DFT results

* TiSSe (P3m1), sheet, 4 layers: LDA (remark: doubtful) electron work function 5.69 eV
* α-calcium, (110) face, d_slab = 13.5 Å: PET-OMAD-S (machine-learned potential) E_surf 0.50 J/m2
* ordered Hf0.5Zr0.5C (P4/mmm), neutral Zr on the Hf site, supercell size: 32 atoms, reference: pure elements: revPBE (remark: doubtful: it includes the strain energy of another functional's geometry) E_form 0.14 eV
* beta-molybdenum ditelluride, 2D sheet, 1 ML: LDA electron work function 4.70 eV [lab value: MoTe2 (1T' (monoclinic), P21/m): work function 4.5 eV (film, UPS)]
* TiS2 (P63/mmc), sheet, 1 layer: rVV10 valence band maximum below the vacuum level 6.86 eV
* potassium indium telluride KInTe2 (I4/mcm), (101) face, d_slab = 8.3 Å: PBEsol E_surf 0.37 J/m2
* ordered Hf0.5Ti0.5VO4 (Pm), substitutional Cl impurity at the O site (site 6 of 8), doped with 12.5% chlorine: PBE near-Fermi-level density of states (DOS, window half-width ≈ 0.4 eV) 0.236 states/eV per atom, spin polarization P close to the Fermi level 98.18 %, total magnetic moment per cell 3 μB, maximum atom-resolved spin moment 1.590 μB
* hafnium titanium tantalum silicide HfTi2TaSi8 (Pm), neutral Si monovacancy (site 3 of 8), supercell size: 24 atoms, reference: pure elements: SevenNet-0 (machine-learned potential) E_form 1.11 eV
* Ga2AlAs2Sb (Cm): PBE effective mass of electrons 0.03 m_0
* Ga2NP (R3m): PET-OMat-S (machine-learned potential) atomic volume 16.1 A^3/atom
* GaS (gallium(II) sulfide) (P63mc), 2D sheet, 1 ML: LDA valence band maximum below the vacuum level 6.31 eV [lab value: GaS (P63/mmc): ionisation energy 6.5 eV]
* intermetallic Sn3Ag4In5 (Cm): SCAN (remark: doubtful: it includes the strain energy of another functional's geometry) formation energy per atom 0.01 eV atom⁻¹
* LaCuSbO (P4/nmm): PBE lattice parameter a 4.087 Å, c-axis length 9.992 Å, density 6.769 g/cm³, mean nearest-neighbour distance 2.511 Å, minimum nearest-neighbour distance 2.380 Å
* CaNiGeH (P4/nmm), (100) face, d_slab = 5.9 Å: PBE near-Fermi-level density of states (DOS, window half-width ≈ 0.2 eV) 0.220 states/eV per atom
* K3TaNbSbO9 (Amm2): MACE-MPA-0 (machine-learned potential) atomic volume 13.1 A^3/atom
* potassium copper sulfide KCu3S2 (C2/m), (100) face, d_slab = 6.6 Å: PBEsol E_surf 0.38 J/m2